alpha-uranic oxide [P-3m1]
functional: HSE06
V/N: 12 Å^3/atom
measured: UO3 (Pm-3m): volume 17.82 Å³/atom (diffraction)

Bi3InTe6 [R3m]
functional: r2SCAN+D3(BJ)
V/N: 34 Å^3/atom

TiHf2TaSi4 [Pmmm], uniaxial strain ε = -1.5% along [100]
functional: PBEsol
V/N: 16 Å^3/atom

PbSn2Te3 [Immm]
functional: r2SCAN
V/N: 33 Å^3/atom